First-principles data

ordered Si0.5Ge0.5 (P-3m1) by PET-OMat-S (machine-learned potential) => cell volume per atom 22.0 Å^3/atom
ordered W0.5Mo0.5B2 (P6_3mc) by DFT-PBEsol => crystal density 9.878 g cm⁻³, mean nearest-neighbour distance 1.932 Å
B2 FeAl by DFT-PBEsol => near-Fermi-level density of states (DOS, window half-width ≈ 0.2 eV) 1.122 states/eV per atom, average Fermi velocity 3.039 10⁵ m/s, spin polarisation of the electronic states near the Fermi level -76.30 %, largest on-site spin moment 0.759 μB [observed: ordered moment = 0 μB (for Fe)]
YCo2Si2 (I4/mmm) by MACE-MPA-0 (machine-learned potential) => heat of formation -0.83 eV/atom
Ni7Cu6Ge2 (Fd-3m) by DFT-PBE => largest on-site spin moment 0.000 μB
PtCo3SiGe3 (Pm) by MACE-MPA-0 (machine-learned potential) (remark: without LO-TO splitting) => highest phonon wavenumber at q = 0 (without LO–TO splitting) 355 1/cm
FePt2Ni (P4/mmm), +3% biaxial strain in the (110) plane by DFT (r2SCAN) => near-Fermi-level density of states (DOS, window half-width ≈ 0.2 eV) 0.584 states/eV per atom, average Fermi velocity 4.276 10⁵ m/s, spin polarisation of the electronic states near the Fermi level -47.45 %, largest on-site spin moment 3.489 μB
WReO6 (P4/mmm), -3% biaxial strain in the (110) plane by WC => cell volume per atom 13.1 Å^3/atom
Mn3Ir2Al3 (P-6m2), +2% uniaxial strain along [0001] by DFT-PBE => net magnetization 1.28 μB/atom
Cr2AlNbSe6 (R3), +0.75% biaxial strain in the (0001) plane by DFT-PBE => net magnetization 0.41 μB/atom
ordered MgS0.5Se0.5 (P-4m2) by PET-MAD-S 1.6 (machine-learned potential) (remark: without LO-TO splitting) => highest phonon wavenumber at q = 0 (without LO–TO splitting) 329 1/cm
AgCl (P6_3mc) by DFT-PBEsol (remark: without LO-TO splitting) => highest phonon wavenumber at q = 0 (without LO–TO splitting) 211 1/cm [observed: AgCl (Fm-3m): highest zone-centre phonon = 119 cm⁻¹ (25 K, far-infrared reflection)]